Calculated properties

- tetragonal strontium hafnium oxide (space group I4/mcm): GLLB-SC computed E_g (direct) 7.297 eV; vs observed: SrHfO3 (Pnma): band gap = 6.1 eV (film, spectroscopic ellipsometry)
- C6 Si5 Sn1 (space group P3m1): GFN1-xTB (tight binding) isotropic aggregate V_S 5.605 km/s, θ_D^el 818.1 K
- Cd3 Se1 Te2 (space group P3m1), +1% axial strain in the [1-100] direction: bond-order (force field) V/N 31.9 A^3/atom
- ordered Ba0.5Ca0.5F2 (space group R-3m), (11-20)-plane biaxial strain: +0.75%: DFT-PBE strain energy 0.535 meV per atom, ⟨σ_∥⟩ (tension positive) 0.644 GPa
- ordered Si0.5Sn0.5 (space group Fm-3m), (001)-plane biaxial strain: -1.5%: DFT-PBE (remark: doubtful) strain energy 6.818 meV per atom
- ordered W0.5Mo0.5IrO4 (space group Pmmm): DFT-PBEsol computed electronic band gap 0.00 eV
- Al1 Co2 Ir1 (space group Immm): PET-OMat-S (machine-learned potential) bulk modulus B 190 GPa
- ordered Ba0.5Sr0.5ZrO3 (space group Fm-3m): rigid-ion Morse (force field) (remark: doubtful) energy relative to the Amm2 ordering 1.759 meV per atom
- Ba3 Hf1 O9 Ti2 (space group Cm), (001)-plane biaxial strain: -1.5%: DFT-PBEsol length of lattice vector a 9.758 Å, b lattice parameter 5.625 Å, unit-cell edge length c 7.063 Å, volumetric mass density 7.112 g/cm^3, ⟨d_NN⟩ 2.145 Å, shortest center-to-vertex distance in the Ba coordination polyhedron 2.813 Å
- ordered AlP0.5As0.25Sb0.25 (space group Pmm2), +2% axial strain in the [010] direction: PBEsol0 computed E_g (direct) 1.825 eV
- lead metastannate (PbSnO3) (space group I4/m): DFT-PBE computed E_g (direct) 1.787 eV; vs observed: PbSnO3 (Fd-3m): band gap = 2.8 eV (powder, UV-vis diffuse reflectance)
- Ni1 Pd1 Si2 (space group Pmn2_1): DFT (LDA) total DOS at the Fermi energy 0.294 states/eV per atom